Simulation summary

With r²SCAN, we obtain for AgCuCdGeS4 (space group I-4) a V/N of 21.3 A^3/atom. With r²SCAN+rVV10, we obtain for Al3Rh2Nb (space group P4/mmm) a V/N of 14.3 A^3/atom. With r²SCAN, we obtain for Ca3AlO (space group Pm-3m) (-0.5% uniaxial strain along [110]) (remark: doubtful: the k-mesh, or the interpolation on it, may be too coarse) a V/N of 22.4 A^3/atom. With GGA-PBEsol, we obtain for hexagonal gallium(III) sulfide (+1% biaxial strain in the (11-20) plane) a V/N of 21.7 A^3/atom. Experiment gives unstrained Ga2S3 (Cc) a volume of 21.34 Å³/atom (294 K, diffraction). With BLYP, we obtain for Mg2Rb2PSb (space group P4mm) a V/N of 32.7 A^3/atom. With BKS (force field), we obtain for coesite (SiO2) (space group C2/c) a V/N of 11.6 A^3/atom. Experiment gives SiO2 (C2/c) a volume of 11.39 Å³/atom (diffraction). With GGA-PBEsol, we obtain for Al2WNbTi2 (space group I4mm) a V/N of 16.0 A^3/atom. With GGA-PBEsol, we obtain for BeSe (space group P42/mnm) (+2% uniaxial strain along [001]) a V/N of 18.0 A^3/atom. Calculations on WCuPtNi (space group I-4m2) with optB86b-vdW yield a V/N of 13.3 A^3/atom. With BLYP+D3(BJ), we obtain for rock-salt magnesium selenide (space group Fm-3m) a V/N of 19.8 A^3/atom. With SevenNet-0+D3(BJ) (machine-learned potential), we obtain for NbIO4F2 (space group P1) a V/N of 15.1 A^3/atom. Calculations on SnCdPb2Se4 (space group R-3m) with r²SCAN+rVV10 yield a V/N of 26.8 A^3/atom.